Simulation summary

compound; space group; case; method; remark; result; experiment
TiSnS4; Imma; +0.5% uniaxial strain along [010]; DFT-PBE; -; volume 22.5 Å³/atom; -
Sr2TiSnO6; I4/m; -1.6% [100] uniaxial strain; DFT-PBEsol; -; lowest optical phonon at the zone centre (negative if imaginary) -34.42 cm⁻¹; -
GeSn6C; Pm; -; MACE-MPA-0 (machine-learned potential); -; energy of formation 0.33 eV/atom; -
TiHfCo2Si2; P21/m; -; DFT-PBEsol; -; density of states within about 0.4 eV of the Fermi level 0.755 states/eV per atom; -
V2SiN; P4/mmm; -; TPSS; not the ground state; net moment 0.16 μB/atom; -
ordered NbGe0.5Sn0.5; P3m1; -; PET-OMat-S (machine-learned potential); -; lowest optical phonon at the zone centre (negative if imaginary) -31.86 cm⁻¹; -
Ru2MoSi6; I4/mmm; -; DFT (LDA); -; density of states within about 0.2 eV of the Fermi level 0.524 states/eV per atom; -
gamma-WO3; -; ε_biax = +0.8% in the (001) plane; DFT-PBEsol; -; "energy relative to the unstrained cell 0.498 meV/atom; mean in-plane stress, positive in tension 0.942 GPa"; -
SrPd2Ge2; I4/mmm; -; optB88-vdW; -; density of states within about 0.2 eV of the Fermi level 0.569 states/eV per atom; -
RbAuSe; Cmcm; ε_biax = +1.6% in the (100) plane; DFT-PBEsol; -; static permittivity 9.9; -
ScAu2; P6/mmm; pressure: 3 GPa; AM05; -; "density of states within about 0.2 eV of the Fermi level 0.787 states/eV per atom; mean Fermi velocity 4.325 10⁵ m/s"; -
Cd4Se2STe; Pmm2; +1.5% [100] uniaxial strain; DFT-PBE; -; "energy relative to the unstrained cell 0.772 meV/atom; uniaxial stress, positive in tension 0.631 GPa"; -
MnFeNi6; Cmmm; (001)-plane biaxial strain: +3%, cell clamped out of plane; DFT-PBEsol; -; net moment 1.25 μB/atom; -
WMo5; P2/m; -; DFT-PBE; -; density of states within about 0.2 eV of the Fermi level 0.552 states/eV per atom; -
Sn; Imma; -; r2SCAN+D3(BJ); -; density of states within about 0.4 eV of the Fermi level 0.435 states/eV per atom; -
MnGa4; Im-3m; ε_biax = +3.6% in the (001) plane; MACE-MPA-0 (machine-learned potential); -; "energy relative to the unstrained cell 18.39 meV/atom; mean in-plane stress, positive in tension 4.343 GPa"; -
ordered Sn0.25Si0.75O2; C2/m; -; DFT (LDA); -; volume 8.7 Å³/atom; -
Ag4Cu3Al; Pmm2; ε_biax = +3% in the (100) plane; CHGNet 0.3.0 (machine-learned potential); -; "energy relative to the unstrained cell 9.964 meV/atom; mean in-plane stress, positive in tension 3.457 GPa"; -
Pb2Si4C5Ge; P3m1; -; rev-vdW-DF2; -; "density 6.277 g/cm³; mean distance to the nearest neighbour 2.023 Å; lattice constant a 3.191 Å; lattice constant c 19.79 Å; mean distance from the Pb site to its first shell of neighbours 2.253 Å"; -
Zn5S3Te2; C2; +2% uniaxial strain along [010]; DFT-PBEsol; -; volume 22.5 Å³/atom; -
MgHg2S2Se; P3m1; -; SevenNet-0 (machine-learned potential); -; bulk modulus 45 GPa; -
Fe4CoNi; Pm; applied [100]–[010] shear of +2.25%; vdW-DF-C09; -; "density of states within about 0.2 eV of the Fermi level 0.930 states/eV per atom; spin polarisation near the Fermi level -36.67 %; largest spin moment on one atom 2.514 μB"; -
CoZnOS; P3m1; ε_biax = -2.4% in the (0001) plane; DFT-PBE; -; net moment 0.73 μB/atom; -
Ta3WS8; Cmmm; -; rSCAN; doubtful: it includes the strain energy of another functional's geometry; energy of formation -0.94 eV/atom; -
Al3PAs2; P3m1; uniaxial [11-20] strain of -3%, laterally clamped; DFT-PBE; -; "mean distance to the nearest neighbour 2.406 Å; shortest distance from Al to its first shell of neighbours 2.376 Å; longest distance from Al to its first shell of neighbours 2.465 Å"; -
BaHfS3; P3m1; -; DFT-PBEsol; -; volume 24.4 Å³/atom; -
LiPd; P-6m2; ε_biax = +1.5% in the (10-10) plane; DFT-PBE; -; volume 14.4 Å³/atom; unstrained LiPd (P-6m2): volume = 13.85 Å³/atom (diffraction)
fcc Cu; -; -; r2SCAN+SOC; -; volume 11.4 Å³/atom; volume = 11.81 Å³/atom (diffraction)
Zn3S4; Fd-3m; -; DFT-PBE; -; energy of formation -0.30 eV/atom; -
ordered Ta0.25Nb0.75C; C2/m; -; LAK; -; density of states within about 0.2 eV of the Fermi level 0.343 states/eV per atom; -
ordered Ga0.5Al0.5As; Cm; ε_biax = +2% in the (001) plane; DFT-PBEsol; -; calculated band gap 0.60 eV; -
ordered MoS1.5Se0.5; -; 2D sheet, uniaxial strain ε_xx = +1.5%, x ∥ shortest lattice vector; SCAN; -; hole mass (harmonic mean over directions) 2.525 m_e; -